Calculated properties

[r2SCAN+rVV10] Li2Zr6BCl15 (space group I4/mmm): V/N = 21.7 Å3/atom
[r²SCAN] HfCoPb (space group F-43m), no spin: V/N = 19.6 Å3/atom
[r²SCAN] SrZnOSe (space group P63mc): V/N = 20.7 Å3/atom
[rev-vdW-DF2] YGa₇Se₂₀ (space group Cm): V/N = 25.6 Å3/atom
[r²SCAN] Sc₃NiC₄ (space group Immm): V/N = 11.1 Å3/atom
[r²SCAN] SmNi₂Zn₉ (space group I4₁/amd): V/N = 14.6 Å3/atom
[r²SCAN] PdCu₅Ga₂ (space group P-4m2): V/N = 12.6 Å3/atom
[r2SCAN+rVV10] Ca₂LaIr (space group Pnma): V/N = 30.2 Å3/atom
[PBEsol] Sc₂Co₅GaB₂ (space group P4/mbm): V/N = 10.9 Å3/atom
[r²SCAN] Gd₄Ni₂Si₂Bi (space group Pnma): V/N = 22.4 Å3/atom
[r2SCAN+rVV10] Er₂Mg₃In₃ (space group Pmmm): V/N = 23.3 Å3/atom
[r²SCAN] TlAgCd₂Se₄ (space group Cm): V/N = 29.0 Å3/atom
[r²SCAN] La₂Co (space group C2/m): V/N = 28.6 Å3/atom
[r2SCAN+rVV10] AgCdInS₃ (space group Cm): V/N = 24.5 Å3/atom
[HSE06+D3] PbS (space group Cmcm): V/N = 24.6 Å3/atom; vs lab value: PbS (Fm-3m): volume = 26.15 Å³/atom (diffraction)
[r²SCAN] Ca₇Ge₃N₂ (space group I4/mmm): V/N = 23.4 Å3/atom
[rev-vdW-DF2] Bi(NS₂)₈(AsF₆)₇F₆ (space group C2/m): V/N = 16.1 Å3/atom
[r2SCAN+rVV10] AuVP₂Se₆ (space group P1): V/N = 23.5 Å3/atom
[r2SCANh] La17Bi6GaO36 (space group P1): V/N = 17.9 Å3/atom
[r²SCAN] Zr2Co3Ge4 (space group Cmce): V/N = 14.5 Å3/atom
[r2SCANh] BiSc₇Al₂₄N₃₂ (space group Cmm2): V/N = 11.5 Å3/atom
[r²SCAN] arsenolite (As₄O₆) (space group Fd-3m): V/N = 17.6 Å3/atom; vs lab value: volume = 16.98 Å³/atom (diffraction)
[r2SCANh] HoLu₇Ta₈O₃₂ (space group C2): V/N = 11.9 Å3/atom
[r²SCAN] Bi₂Ge₃O₉ (space group P6₃/m): V/N = 15.0 Å3/atom; vs lab value: volume = 14.86 Å³/atom (diffraction)
[revTPSS] Ta3W5 (space group Im-3m): V/N = 16.3 Å3/atom
[r²SCAN] B20-type MnGe: V/N = 14.3 Å3/atom
[r²SCAN] Ti₂CAs (space group P6₃/mmc): V/N = 13.3 Å3/atom
[r2SCAN+rVV10] Mg4Zr3 (space group I4/mmm): V/N = 22.4 Å3/atom
[r²SCAN] LuFe₂Co (space group R-3m): V/N = 14.8 Å3/atom
[r²SCAN] SrPbLa₈Si₆O₂₆ (space group P3): V/N = 14.2 Å3/atom
[r²SCAN] ordered Hf₀.₅Zr₂.₅CN₂ (space group C2/m), nonmagnetic calculation: V/N = 12.3 Å3/atom
[r²SCAN] double perovskite Ba₂CaOsO₆: V/N = 14.6 Å3/atom; vs lab value: volume = 14.60 Å³/atom (diffraction)